Computed values

We ran DFT-PBEsol on A15 V<sub>3</sub>Ge (-1.5% uniaxial strain along [001], other dimensions held) (remark: without LO-TO splitting) and found that its highest optical phonon frequency at Γ is 299 cm⁻¹.

We ran SevenNet-0 (machine-learned potential) on Al3 Cu1 Ga1 In1 O8 (R3m) and found that its mean atomic volume is 10.5 A^3/atom.

We ran DFT-PBEsol on Mg<sub>3</sub>Sc<sub>4</sub>Ti intermetallic (P4/mmm) and found that its N(E) within ~0.2 eV of E<sub>F</sub> is 1.153 states/eV per atom, its modulus of rigidity (Hill average) is 32.47 GPa, its Hill Young's modulus E<sub>H</sub> is 81.45 GPa, its single-crystal elastic constant C11 is 103.8 GPa, its single-crystal elastic constant C12 is 16.33 GPa and its single-crystal elastic constant C13 is 45.60 GPa.

When Cu<sub>2</sub>Au<sub>2</sub>Ag intermetallic (C2/c) (-0.75% biaxial strain in the (001) plane) is calculated with DFT-PBEsol, the N(E) within ~0.2 eV of E<sub>F</sub> is 0.268 states/eV per atom, the strain energy E<sub>s</sub> is 1.111 meV per atom and the mean in-plane normal stress in the tension-positive convention is -1.665 GPa.

We ran optB86b-vdW on Al3 B1 N2 Sb2 (P3m1) and found that its mean atomic volume is 16.5 A^3/atom.

When stannite-type Cu<sub>2</sub>ZnGeTe<sub>4</sub> is calculated with DFT-HSE06, the calculated electronic band gap is 0.49 eV.

We ran HISS on InGa5B2Sb8 (R3m) (-2% uniaxial strain along [11-20]) and found that its calculated electronic band gap is 0.00 eV.

We ran DFT-HSE06 on Cs2AgCl (P4/mmm) and found that its calculated smallest direct gap is 1.783 eV.

When ordered Cd<sub>0.25</sub>Hg<sub>0.25</sub>Zn<sub>0.5</sub>Te (I-4) is calculated with DFT-r2SCAN, the enthalpy of formation is -0.47 eV per atom.

We ran PET-MAD-S 1.6 (machine-learned potential) on sodium titanium oxide (Na<sub>2</sub>TiO<sub>3</sub>) (Imm2) (remark: without LO-TO splitting) and found that its highest optical phonon frequency at Γ is 776 cm⁻¹.

We ran SevenNet-0 (machine-learned potential) on KInO2 (P-3m1) and found that its modulus of rigidity (Hill average) is 37.43 GPa, its Hill Young's modulus E<sub>H</sub> is 97.82 GPa, its single-crystal elastic constant C11 is 170.6 GPa, its single-crystal elastic constant C12 is 68.33 GPa, its single-crystal elastic constant C13 is 27.18 GPa and its single-crystal elastic constant C33 is 175.2 GPa.

When magnesium bismuth telluride (MgBi<sub>2</sub>Te<sub>4</sub>) (R-3m) is calculated with DFT (LDA), the mean atomic volume is 31.0 A^3/atom.

We ran DFT-r2SCAN on Au2 O5 Sc2 Se2 Sr3 (I4/mmm) (remark: doubtful) and found that its orientationally averaged electronic relative permittivity ε<sub>r</sub>,∞ is 6.261 and its long-wavelength index of refraction (isotropic average) is 2.502.

When LaYPd<sub>2</sub>Ga<sub>2</sub> intermetallic (P-3m1) (on the lattice of LaScPd2Ga2) is calculated with DFT-r2SCAN, the calculated electronic band gap is 0.00 eV.

When S1 Se1 Sr6 Te4 (C2/m) is calculated with DFT-r2SCAN (remark: without LO-TO splitting), the highest optical phonon frequency at Γ is 194 cm⁻¹.

When BaCd<sub>4</sub>La intermetallic (F-43m) (on the lattice of BaMg4La) is calculated with DFT-HSE06, the calculated electronic band gap is 0.00 eV.

When ordered CsYMg<sub>0.5</sub>Zn<sub>0.5</sub>Se<sub>3</sub> (Amm2) is calculated with DFT-PBEsol, the hole effective mass (harmonic mean over directions) is 0.504 m0, the modulus of rigidity (Hill average) is 15.35 GPa, the Hill Young's modulus E<sub>H</sub> is 38.25 GPa, the highest zone-center phonon frequency of the computed cell is 336.0 cm⁻¹, the excess enthalpy over a mechanical mixture of Cmcm CsYZnSe<sub>3</sub> and Cmcm CsYMgSe<sub>3</sub> is 0.869 meV per atom and the ν<sub>VRH</sub> is 0.246.

We ran DFT-PBEsol on Bi1 Cl1 In1 La1 S4 (Cm) and found that its polycrystalline shear wave velocity is 2.261 km s⁻¹ and its θ<sub>D</sub> from the mean sound velocity is 263.4 K.

When B2 N1 P1 (P-4m2) (at 4 GPa) is calculated with DFT-PBEsol (remark: without LO-TO splitting), the highest optical phonon frequency at Γ is 926 cm⁻¹.

We ran DFT-PBEsol on calcium zinc nitride (CaZnN) (P4<sub>2</sub>/mmc) and found that its mean atomic volume is 15.9 A^3/atom.

We ran PET-MAD-S 1.6 (machine-learned potential) on tantalum ruthenium germanide (TaRuGe) (P-6m2) and found that its lowest Γ-point phonon frequency excluding acoustic modes (imaginary reported as negative) is 36.73 cm⁻¹.

When hcp Cu is calculated with DFT-r2SCAN, the N(E) within ~0.2 eV of E<sub>F</sub> is 0.312 states/eV per atom, the ⟨v<sub>F</sub>⟩ is 9.974 10⁵ m/s, the direction-averaged Drude plasma frequency is 8.940 eV, the bare in-plane plasma frequency ω<sub>p</sub>,ab is 8.853 eV, the free-carrier plasma energy in the c direction is 9.111 eV and the ρ<sub>0λ</sub> averaged over transport directions is 6.652 10⁻¹⁶ Ω m². Experimentally, Cu (Fm-3m) has a plasma energy of 8.7 eV (Drude fit with constant interband permittivity), a plasma energy of 9.3 eV (bulk, Drude parameter) and a plasma energy of 9 eV (approximate, Drude plasma energy).

We ran SCAN on Ge1 Sb1 V1 (I4mm) (on the lattice of VGeAs) and found that its N(E) within ~0.2 eV of E<sub>F</sub> is 0.292 states/eV per atom and its ⟨v<sub>F</sub>⟩ is 3.294 10⁵ m/s.

We ran DFT-HSE06 on zirconium platinum germanide (ZrPt<sub>2</sub>Ge<sub>3</sub>) (Pm) and found that its calculated electronic band gap is 0.00 eV.

We ran PET-OMAD-S (machine-learned potential) on anticotunnite Li<sub>2</sub>O (+0.8% uniaxial strain along [100]) and found that its strain energy E<sub>s</sub> is 0.260 meV per atom and its σ<sub>uniaxial</sub> (tensile > 0) is 1.374 GPa.

When scheelite-type CaMoO<sub>4</sub> is calculated with MS-PBEl, the mean atomic volume is 13.6 A^3/atom. Measurements on it find a volume of 12.98 Å³/atom (diffraction).

We ran PET-OMat-S+D3(BJ) (machine-learned potential) on Be1 Mg3 Se2 Te2 (Pmm2) (remark: without LO-TO splitting) and found that its highest optical phonon frequency at Γ is 466 cm⁻¹.

When Ca1 Ga2 N2 P2 Si1 (Fmm2) is calculated with DFT-HSE06, the calculated electronic band gap is 0.44 eV.

When TiNi<sub>6</sub>Cd intermetallic (P4/mmm) is calculated with PET-OMat-S (machine-learned potential), the enthalpy of formation is -0.18 eV per atom.

When tungsten vanadium carbide (W<sub>2</sub>V<sub>3</sub>C<sub>5</sub>) (P-6m2) is calculated with r2SCAN+rVV10, the N(E) within ~0.2 eV of E<sub>F</sub> is 0.674 states/eV per atom.

We ran DFT-r2SCAN on La<sub>2</sub>CoSn intermetallic (R3m) (+1.6% biaxial strain in the (11-20) plane) and found that its N(E) within ~0.2 eV of E<sub>F</sub> is 0.913 states/eV per atom, its ⟨v<sub>F</sub>⟩ is 2.278 10⁵ m/s, its strain energy E<sub>s</sub> is 1.827 meV per atom and its mean in-plane normal stress in the tension-positive convention is 0.646 GPa.

We ran DFT-PBEsol on Mg2SrS3 (P-3m1) and found that its incompressibility is 68 GPa.